Calculated properties

Within GGA-PBEsol, rhombohedral CoGaB2O6 (R-3, #148) (ferromagnetic (10-10) planes stacked antiferromagnetically) is found to have a max. atomic spin moment ms of 0.000 μ_B and a total energy with respect to the ferromagnetically initialised solution of -822.2 meV per Co atom.
Within r²SCAN, monoclinic MoMnBr5 (C2/c, #15) is found to have a max. atomic spin moment ms of 4.417 μ_B.
Within DSH, Gd2CN2O2 (P-3m1) (+1.6% biaxial strain in the (0001) plane) is found to have a max. atomic spin moment ms of 6.927 μ_B.
Within r²SCAN, Mg2Mn2S3Te (R3m) (on the lattice of Mg2Hg2S3Te) is found to have a max. atomic spin moment ms of 4.506 μ_B.
Within MS0, CoCuO4 (I41md) (remark: doubtful: the run may have ended in a false, metastable or unconverged electronic or spin state) is found to have a max. atomic spin moment ms of 0.710 μ_B.
Within HSE, Co3N2 (I4/mmm) is found to have a max. atomic spin moment ms of 1.300 μ_B.
Within r²SCAN, V2MoTe6 (P-6m2) is found to have a max. atomic spin moment ms of 1.229 μ_B.
Within HSE, rhombohedral ZnV2O4 (R3m, #160) (ferromagnetic (11-20) planes stacked antiferromagnetically) is found to have a max. atomic spin moment ms of 1.741 μ_B. Experiment gives ZnV2O4 (Fd-3m) an ordered moment of 0.65 μB (for V, in the slightly tetragonal phase below 51 K, at 1.8 K, by neutron diffraction, on a powder).
tetragonal CsTlMnCl4Br2 (I-4m2, #119) was studied in HSE, where its max. atomic spin moment ms equals 3.393 μ_B.
tetragonal NbZrTi2O8 (P422, #89) was studied in TM, where its max. atomic spin moment ms equals 0.730 μ_B.
tetragonal Cs2MnF2Br4 (I4/mmm, #139) was studied in HSE, where its max. atomic spin moment ms equals 3.256 μ_B.
Within r²SCAN, cubic Ni4SnSiO8 (F-43m, #216) (parallel magnetic moments) is found to have a max. atomic spin moment ms of 1.657 μ_B.
tetragonal NaNiTl2F6 (I4/mmm, #139) was studied in r²SCAN, where its max. atomic spin moment ms equals 0.876 μ_B.
Within r²SCAN, rhombohedral ZnCrF6 (R-3, #148) is found to have a max. atomic spin moment ms of 1.732 μ_B.
rhombohedral SrOsF6 (R-3, #148) was studied in r²SCAN, where its max. atomic spin moment ms equals 1.208 μ_B.
rhombohedral YFeO3 (R-3c, #167) was studied in HSE, where its max. atomic spin moment ms equals 4.250 μ_B.